InB3N3P (space group Pmm2) by r2SCAN+D3(BJ) → mass per unit volume 3.695 g cm⁻³, mean NN distance 1.578 angstrom, unit-cell parameter a 2.849 angstrom, unit-cell parameter b 6.549 angstrom, cell length c 5.304 angstrom, average In-site bond length (3 nearest neighbors) 1.960 angstrom
Al8P3As2Sb3 (space group P3m1) by PBE → mass per unit volume 3.444 g cm⁻³, mean NN distance 2.482 angstrom, unit-cell parameter a 4.112 angstrom, cell length c 27.14 angstrom, average Al-site bond length (4 nearest neighbors) 2.530 angstrom
MgZnSSe (space group P4/mmm) by r2SCAN → mass per unit volume 4.562 g cm⁻³, mean NN distance 2.615 angstrom, unit-cell parameter a 3.698 angstrom, cell length c 5.342 angstrom, average Mg-site bond length (6 nearest neighbors) 2.634 angstrom
Hg2BeSTe2 (space group Imm2) by PBEsol → mass per unit volume 7.196 g cm⁻³, mean NN distance 2.522 angstrom, unit-cell parameter a 4.132 angstrom, unit-cell parameter b 4.247 angstrom, cell length c 18.34 angstrom, average Be-site bond length (4 nearest neighbors) 2.370 angstrom
strontium hydride fluoride (space group F-43m) by PBEsol → mass per unit volume 3.733 g cm⁻³, mean NN distance 2.496 angstrom, unit-cell parameter a 5.764 angstrom, average Sr-site bond length (8 nearest neighbors) 2.496 angstrom
vanadium diphosphide (space group P6/mmm) by PBE → mass per unit volume 4.749 g cm⁻³, mean NN distance 2.477 angstrom, unit-cell parameter a 4.280 angstrom, cell length c 2.488 angstrom, average P-site bond length (3 nearest neighbors) 2.471 angstrom [expt.: VP2 (C2/m): density 4.557 g/cm³ (X-ray)]
Cu3GeO4 (space group Cm) by rev-vdW-DF2 → mass per unit volume 6.086 g cm⁻³, mean NN distance 1.936 angstrom, unit-cell parameter a 5.371 angstrom, unit-cell parameter b 3.916 angstrom, cell length c 8.892 angstrom, lattice angle β of the conventional cell 107.3 deg
EuCo2P2 (space group I4/mmm) by PBEsol → mass per unit volume 7.880 g cm⁻³, mean NN distance 2.369 angstrom, unit-cell parameter a 3.806 angstrom, cell length c 9.654 angstrom, average Eu-site bond length (22 nearest neighbors) 3.216 angstrom [expt.: a = 3.765, c = 11.348 Å (tetragonal ThCr2Si2-type, 300 K, diffraction)]
C15 ZrV2 (space group Fd-3m), -2.4% biaxial strain in the (001) plane by r2SCAN → mass per unit volume 6.521 g cm⁻³, mean NN distance 2.682 angstrom, shortest center-to-vertex distance in the Zr coordination polyhedron 2.987 angstrom, longest Zr–neighbour distance in the first coordination sphere 3.176 angstrom, ε⊥ (normal to the (001) plane) 4.803 % [expt.: unstrained ZrV2 (Fd-3m): density 6.4 g/cm³]
VZr3S2Se6 (space group Pm) by PBE+D3(BJ) → mass per unit volume 5.327 g cm⁻³, mean NN distance 2.554 angstrom, unit-cell parameter a 6.270 angstrom, unit-cell parameter b 3.620 angstrom, cell length c 11.85 angstrom, lattice angle β of the conventional cell 90.57 deg
BeZn3Te4 (space group R3m) by PBEsol → mass per unit volume 5.607 g cm⁻³, mean NN distance 2.551 angstrom, unit-cell parameter a 4.214 angstrom, cell length c 41.35 angstrom, average Te-site bond length (4 nearest neighbors) 2.583 angstrom
HfZrNb2S8 (space group C2/m) by r2SCAN → mass per unit volume 4.564 g cm⁻³, mean NN distance 2.495 angstrom, unit-cell parameter a 12.50 angstrom, unit-cell parameter b 6.938 angstrom, cell length c 7.365 angstrom, lattice angle β of the conventional cell 125.8 deg
Li4AgAlSn2 (space group C2/m) by PBEsol → mass per unit volume 4.381 g cm⁻³, mean NN distance 2.752 angstrom, unit-cell parameter a 7.098 angstrom, unit-cell parameter b 8.264 angstrom, cell length c 5.175 angstrom, lattice angle β of the conventional cell 92.72 deg
Ge2Ga2Se5 (space group P-3m1) by rev-vdW-DF2 → mass per unit volume 5.665 g cm⁻³, mean NN distance 2.651 angstrom, unit-cell parameter a 3.832 angstrom, cell length c 15.66 angstrom, mean radius of the first coordination shell around the selenium site 2.728 angstrom
Mg14ZnIn (space group Amm2) by PBE → mass per unit volume 2.423 g cm⁻³, mean NN distance 3.104 angstrom, unit-cell parameter a 10.18 angstrom, unit-cell parameter b 6.371 angstrom, cell length c 11.00 angstrom, average In-site bond length (12 nearest neighbors) 3.147 angstrom
B2 LuIr (space group Pm-3m), +0.5% biaxial strain in the (001) plane by r2SCAN → mass per unit volume 16.23 g cm⁻³, mean NN distance 2.900 angstrom, shortest center-to-vertex distance in the Ir coordination polyhedron 2.900 angstrom, longest Ir–neighbour distance in the first coordination sphere 2.900 angstrom, ε⊥ (normal to the (001) plane) -0.399 %
Ta4MoC5 (space group R-3m) by PBEsol → mass per unit volume 13.52 g cm⁻³, mean NN distance 2.207 angstrom, unit-cell parameter a 3.130 angstrom, cell length c 38.23 angstrom, average Mo-site bond length (6 nearest neighbors) 2.194 angstrom
HfZr2NbO8 (space group I-42m) by PBEsol → mass per unit volume 7.393 g cm⁻³, mean NN distance 2.040 angstrom, unit-cell parameter a 5.048 angstrom, cell length c 10.26 angstrom, average Nb-site bond length (4 nearest neighbors) 1.983 angstrom
ordered Al0.75Sc0.25N (space group P-43m), +1.6% uniaxial strain along [110] by PBE → mass per unit volume 3.227 g cm⁻³, mean NN distance 1.948 angstrom, shortest center-to-vertex distance in the N coordination polyhedron 1.931 angstrom, longest N–neighbour distance in the first coordination sphere 2.070 angstrom, average transverse strain -0.475 %
PdSb (space group P63/mmc), started as wurtzite by r2SCAN → mass per unit volume 7.698 g cm⁻³, mean NN distance 2.644 angstrom, unit-cell parameter a 4.580 angstrom, cell length c 5.419 angstrom, min. NN distance for Pd 2.644 angstrom [expt.: PdSb (sudburyite, P63/mmc): density 9.37 g/cm³ (directly measured)]
HfSn3O8 (space group C222) by PBEsol → mass per unit volume 6.631 g cm⁻³, mean NN distance 2.055 angstrom, unit-cell parameter a 5.639 angstrom, unit-cell parameter b 10.44 angstrom, cell length c 5.639 angstrom, average Sn-site bond length (6 nearest neighbors) 2.073 angstrom
HfSiN2O (space group P2_1) by PBE → mass per unit volume 5.252 g cm⁻³, mean NN distance 1.751 angstrom, unit-cell parameter a 5.886 angstrom, unit-cell parameter b 5.120 angstrom, cell length c 5.961 angstrom, lattice angle β of the conventional cell 118.1 deg
NiWSi4 (space group F222) by PBEsol → mass per unit volume 7.513 g cm⁻³, mean NN distance 2.537 angstrom, unit-cell parameter a 4.409 angstrom, unit-cell parameter b 7.948 angstrom, cell length c 8.953 angstrom, average Ni-site bond length (14 nearest neighbors) 2.761 angstrom
Ru3Sb (space group Pm-3m) by PBEsol → mass per unit volume 11.87 g cm⁻³, mean NN distance 2.760 angstrom, unit-cell parameter a 3.903 angstrom, average Ru-site bond length (12 nearest neighbors) 2.760 angstrom